Computed values

* HfO2 in Pbca: r2SCAN incompressibility K 218 GPa [experiment: bulk modulus = 220 GPa (at room temperature, by x-ray diffraction under pressure)]
* ordered Hf0.5Zr0.5O2 in I4_1/a: r2SCAN incompressibility K 188 GPa
* Ag3Y2La in P4/mmm: r2SCAN incompressibility K 65.1 GPa
* Ba2SiO2S2 in P2_1/m: r2SCAN incompressibility K 43.5 GPa
* CoTa3N in P-1: r2SCAN incompressibility K 256 GPa
* Ti2CaO5 in Pbam: r2SCAN incompressibility K 137 GPa
* Ta7LuO19 in P-6c2: r2SCAN incompressibility K 202 GPa
* Mg5ScCa4 in P4/mmm: r2SCAN incompressibility K 29.7 GPa
* ordered Hf0.5Ti0.5S2 in C2/m: r²SCAN+rVV10 incompressibility K 31.2 GPa
* BaNb2O11As2 in R-3m: r2SCAN incompressibility K 75.0 GPa
* V2SiO7 in P63/m: r2SCAN incompressibility K 34.9 GPa
* HfSrSiO5 in C2/c: r2SCAN incompressibility K 119 GPa